Formula, Symmetry, Case, Theory, Remark, Result, lab value
HfMn₆Ge₆, P6/mmm, -, r²SCAN, -, crystal density 8.58 g/cc; E_hull (compound itself excluded from the hull) 8 meV/atom; cohesive energy (E_coh) 4.03 eV per atom; density of states at the Fermi level 0.25 per eV per atom, -
Si₂BP, I4̄2d, (1 1 2) face, r²SCAN+rVV10, about 0.5 eV less on a face of like energy, semi-local DFT electron affinity (EA) 4.83 eV; VBM depth below vacuum (semi-local functional) 5.34 eV, -
Ta₃In, P4/mmm, -, r²SCAN+rVV10, -, G-modulus 85 GPa; tensile modulus 219 GPa, -
CoSb2-type IrN₂, -, Niᵢ defect, r²SCAN, -, lattice volume expansion due to a single nickel interstitial 14.3 Å^3; M_tot(host cell + one Ni atom) − M_tot(host cell) 1.97 μ_B, -
PdRh2Te6, C2/m, -, r²SCAN+rVV10, -, volume 24.4 A^3/atom, -
HgCd4Te5, R3m, -, "the study of doping limits (r²SCAN, against HSE06's band edges)", -, "n-type doping limit (E_CBM − EF) -0.30 eV; p-type dopability limit above the valence band edge -0.19 eV; max(n-type doping limit below CBM, p-type doping limit above VBM) -0.19 eV", -
Sr₃Ag₂In₃, Cmcm, -, r²SCAN, -, ΔEf -0.45 eV per atom, -
RaAg₂BiSb, P4/nmm, -, r²SCAN+rVV10, -, total magnetic moment per atom 0.00 μB/atom, -
Sc2MoO6, P42/mnm, -, DD-r²SCANH with spin-orbit coupling, -, DD-r²SCANH Eg(min. direct) − Eg(fundamental) 0.00 eV, -
BaGa₂I₆, P4₂/m, (1 1 0) face, r²SCAN+rVV10, -, surface energy γ 0.20 J/m^2, -
HfTa₂C₂, Immm, -, r²SCAN, -, crystal density 13.70 g/cc; E_hull (compound itself excluded from the hull) 86 meV/atom; cohesive energy (E_coh) 8.27 eV per atom; density of states at the Fermi level 0.28 per eV per atom, -
Zr2Sn, I4/mcm, -, r²SCAN+rVV10, -, ΔEf -0.53 eV per atom, -
Zn5TeSe4, I-4, (312) surface, r²SCAN+rVV10, -, surface energy γ 0.52 J/m^2, -
YV₃O₉, C222₁, -, r²SCAN, -, total magnetic moment per atom 0.00 μB/atom, -
Sillén X1 phase BaBiO₂Br, -, (1 3 0) face, r²SCAN, -, surface energy γ 0.38 J/m^2, -
RbReO₄, I4₁/a, -, r²SCAN+rVV10, -, K0 27 GPa, bulk modulus 19.5 GPa (synchrotron powder XRD in a diamond-anvil cell)
AgIn₂PSe₂, I4̄m2, -, r²SCAN+rVV10, -, crystal density 5.42 g/cc; E_hull (compound itself excluded from the hull) 16 meV/atom; cohesive energy (E_coh) 3.34 eV per atom, -
Ca2BiVO6, Cmc21, -, HSE, -, theoretical direct band gap 4.21 eV, -
low-temperature GeS₂, Fdd2, Hᵢ defect, "r²SCAN, against HSE06's band edges", relaxed again to a c axis 8% longer than its try's, donor ionisation energy (EC − ED) 1.26 eV; distance of the deepest charge transition level from the closer band edge 1.26 eV; acceptor ionization energy 2.31 eV; formation energy of H_i⁺ at the VBM -0.55 eV, -
ZrFe₃Ge₂, Pmmn, -, r²SCAN, -, total magnetic moment per atom 1.02 μB/atom, -
La₂Be₂GeO₇, P4̄2₁m, -, HSE, -, theoretical energy gap 5.94 eV, -
InSbSe₃, R3m, -, rev-vdW-DF2, -, crystal density 5.96 g/cc; E_hull (compound itself excluded from the hull) -10 meV/atom, "InSbSe3 (α, orthorhombic): density 6.16 g/cm³"
Mg₄Ta₂O₉, P3c1, -, r²SCAN, -, crystal density 6.20 g/cc; E_hull (compound itself excluded from the hull) 24 meV/atom; cohesive energy (E_coh) 6.30 eV per atom, -
Ru₂₈B₁₂O, P3m1, spin polarization neglected, r²SCAN, -, crystal density 10.68 g/cc; cohesive energy (E_coh) 6.29 eV per atom; density of states at the Fermi level 0.776 per eV per atom, -
Y₄Cd₃In, R3̄m, -, r²SCAN+rVV10, -, G-modulus 34 GPa; tensile modulus 87 GPa, -
Bi₁₆Zr₇TiO₄₀, Cm, -, r²SCANh, -, theoretical energy gap 2.48 eV, -
TiSnO3, R-3, -, HSE, -, theoretical direct band gap 3.06 eV; theoretical band gap including spin-orbit coupling 2.58 eV; crystal density 4.11 g/cc; E_hull (compound itself excluded from the hull) 7 meV/atom, "band gap 1.82 eV (powder, diffuse reflectance)"
Sc₄RhIn₃, P4/mmm, (1 0 4) face, r²SCAN, -, work function Φ 3.94 eV, -
BiInTe, Pnma, -, r²SCAN+rVV10, -, volume 35.0 A^3/atom, -
AlVW₂O₈, P2/c, -, r²SCAN+U, -, ΔEf -2.46 eV per atom, -
BaAs₃, C2/m, -, r²SCAN+rVV10, -, formation energy E_f of the most favorable swap defect between two different elements 2.37 eV, -
Cd₂ZnTe₂Se, Cmc2₁, -, r²SCAN, -, K0 47 GPa, -